{"compound": "BiAsO3", "space_group": "P21/m", "method": "r2SCAN", "volume [A^3/atom]": 14.5}
{"compound": "MgZnAsF", "space_group": "No. 63", "method": "r2SCAN+rVV10", "volume [A^3/atom]": 17.9}
{"compound": "LiMg2AgIn2", "space_group": "No. 51", "method": "r2SCAN", "volume [A^3/atom]": 20.0}
{"compound": "Ti2PoO6", "space_group": "P-31m", "method": "r2SCAN", "volume [A^3/atom]": 11.9}
{"compound": "Ba2WO5", "space_group": "No. 99", "method": "r2SCAN", "volume [A^3/atom]": 17.8}
{"compound": "Na2ZnGeS4", "space_group": "I-4", "method": "r2SCAN", "volume [A^3/atom]": 22.7}
{"compound": "CuCrF6", "space_group": "No. 148", "method": "r2SCAN+U", "volume [A^3/atom]": 11.1}
{"compound": "KLiTe", "space_group": "P4/nmm", "method": "r2SCAN+rVV10", "volume [A^3/atom]": 29.4, "measured": "volume 30.12 Å³/atom (diffraction)"}
{"compound": "RbIBr2 (rubidium dibromoiodide)", "space_group": "No. 11", "method": "r2SCAN+rVV10", "volume [A^3/atom]": 37.7}
{"compound": "Sc3ZrC3", "space_group": "Amm2", "method": "r2SCAN+rVV10", "volume [A^3/atom]": 14.8}
{"compound": "WMoS4", "space_group": "P-6m2", "method": "HSE06+D3", "volume [A^3/atom]": 16.7}
{"compound": "K2Hf2P3F", "space_group": "R-3m", "method": "r2SCAN", "volume [A^3/atom]": 21.2}
{"compound": "Ba2MgMoN4", "space_group": "No. 82", "method": "r2SCAN", "volume [A^3/atom]": 17.4}
{"compound": "LiH (lithium hydride)", "space_group": "No. 194", "method": "r2SCAN", "volume [A^3/atom]": 8.2, "measured": "LiH (Fm-3m): volume 8.16 Å³/atom (diffraction)"}
{"compound": "Ba2CaNiPd", "space_group": "No. 12", "method": "r2SCAN", "volume [A^3/atom]": 33.3}
{"compound": "metacinnabar (mercury sulfide)", "method": "HSE06+D3", "volume [A^3/atom]": 24.9, "measured": "volume 25.05 Å³/atom (diffraction)"}